DFT results

crystal & space group & system & functional & remark & result & expt. \\
\hline
BiSbSeTe₂ & - & 2D form & r2SCAN+D3(BJ) & doubtful: it includes the strain energy of another functional's geometry & mixing enthalpy ΔH_mix with respect to BiSbTe₃ and BiSbSe₃ in the same 2D structure 17.51 meV atom⁻¹ & - \\
Cr₂GaSe₄ & Fd-3m, #227 & neutral antisite Ga on the Se sublattice, 28-atom cell, from the pure elements & PBEsol & - & E_f 2.29 eV & - \\
AlIn₂N₃ & P-3m1, #164 & (11-20) surface, 9.4 Å film & HSE06 & - & calculated minimum vertical band gap 0.217 eV & - \\
rock-salt ScSe & Fm-3m & (110) surface, 9.5 Å film & BEEF-vdW & doubtful: it includes the strain energy of another functional's geometry & E_surf 0.81 J m⁻² & - \\
L12 FePt₃ & Pm-3m, #221 & - & LDA & - & V/N 14.0 Å³/atom & volume = 14.42 Å³/atom (diffraction) \\
MoCo5 & P-62m & - & MACE-MPA-0 (machine-learned potential) & without LO-TO splitting & highest optical phonon frequency at Γ 228 cm^-1 & - \\
Al₇Fe₅La & C2, #5 & - & TM & - & density of states within about 0.4 eV of the Fermi energy 0.625 states/eV per atom; spin polarization near the Fermi level -18.77 %; max. atomic spin moment ms 2.147 Bohr magnetons & - \\
Ge₂Ru₇Si₅ & P4/mmm, #123 & - & LDA & doubtful: it includes the strain energy of another functional's geometry & enthalpy of formation -0.57 eV/atom & - \\
CrFePt6 & P4/mmm & - & PBEsol & - & enthalpy of formation -0.20 eV/atom & - \\
MgBeZn2Te4 & P3m1 & (11-20) surface, 8.5 Å film & r2SCAN & - & E_surf 0.25 J m⁻² & - \\
BaLa₂Te₄ & Cmcm, #63 & - & AM05 & - & calculated maximum gap around the Fermi energy 0.728 eV; calculated E_LUMO − E_HOMO 0.728 eV & - \\
Au₂Ho & I4/mmm, #139 & (001) surface, 4.5 Å film & PBEsol & - & work function φ 4.55 eV & - \\
Al₅Co₂Ir₂Pt & P-1, #2 & Ga-on-Al substitution (next to 6 Al, 3 Co, 4 Ir and 1 Pt), 1 in 15 & r2SCAN & - & substitution energy 1.00 eV & - \\
HfTaGe & P4/nmm & (001) surface, 7.4 Å film & r2SCAN & - & density of states within about 0.2 eV of the Fermi energy 1.351 states/eV per atom & - \\
copper indium telluride & R3m, #160 & neutral vacancy on the In sublattice, 28-atom cell, from the pure elements & rev-vdW-DF2 & doubtful: it includes the strain energy of another functional's geometry & E_f 0.67 eV & - \\
AsIn₂P & Pca2₁, #29 & neutral vacancy on the In sublattice (next to 3 As and 1 P), 32-atom cell & LDA & - & calculated E_LUMO − E_HOMO 0.000 eV & - \\
AlGdNi & P-62m, #189 & - & HISS & - & calculated Eg 0.00 eV & - \\
L10 CoNi & P4/mmm, #123 & neutral antisite Co on the Ni sublattice, 32-atom cell, Co-rich & PBEsol & - & E_f 0.01 eV & - \\
LaMg₅Y₂ & I4/mmm, #139 & (100) surface, 13.2 Å film & r2SCAN & - & ⟨dNN⟩ 3.195 angstrom; distance between the top and bottom atomic planes of the slab 10.88 angstrom; minimum nearest-neighbour distance 3.101 angstrom & - \\
MoTa₂W₂ & R-3m, #166 & - & r2SCAN & - & a-axis lattice constant 4.549 angstrom; length of lattice vector c 13.83 angstrom; density ρ 16.59 g cm⁻³; ⟨dNN⟩ 2.759 angstrom; minimum nearest-neighbour distance 2.741 angstrom & - \\
HgSiTe₄Tl₂ & I-42m, #121 & (001) surface, 7.0 Å film & r2SCAN & - & work function φ 5.13 eV & - \\
lithium niobite & P6₃/mmc, #194 & Ru-on-Li substitution, 1 in 8 & LDA & doubtful & substitution energy 7.69 eV & - \\
HKSn & Ama2, #40 & (100) surface, 14.0 Å film & PBEsol & - & ionization energy 2.94 eV & - \\
NbPtCu & P-6m2 & - & MACE-MPA-0 (machine-learned potential) & - & enthalpy of formation -0.38 eV/atom & - \\
CaMgIn & Pnma & (001) surface, 13.1 Å film & PBEsol & - & work function φ 3.21 eV & - \\
BaIn₄LaSr₂ & I4/mmm, #139 & - & SevenNet-0 (machine-learned potential) & - & enthalpy of formation -0.46 eV/atom & - \\
Ag₃Al₄Ba₂Ga & P-4m2, #115 & Cu-on-Ag substitution (5-fold site), 16.7% Cu & HISS & doubtful: the cells may differ in a second way, such as a distortion that only some of them made, so their differences needn't come from the stated change & density of states within about 0.4 eV of the Fermi energy 0.432 states/eV per atom & - \\
AuLa₂ & Pnma, #62 & Ni-on-Au substitution, 1 in 8 & HSE06 & doubtful: it includes the strain energy of another functional's geometry & substitution energy 1.22 eV & - \\
strontium zinc oxide & Pna2₁, #33 & - & HSE06 & - & average electron effective mass 0.37 m_0 & - \\
La2Si2O7 & P1 & Se substituting for O (site 1 of 14), 1 in 28 & PBEsol & doubtful: the cell isn't fully relaxed & calculated maximum gap around the Fermi energy 3.696 eV; calculated E_LUMO − E_HOMO 3.696 eV & - \\
C₃Cr₂Y₂ & C2/m, #12 & B-on-C substitution (3-fold site), 1 in 12 & PBEsol & - & density of states within about 0.4 eV of the Fermi energy 0.608 states/eV per atom & - \\
AuMg₄PtRh₂ & R-3m, #166 & - & TASK & - & density of states within about 0.4 eV of the Fermi energy 0.232 states/eV per atom & - \\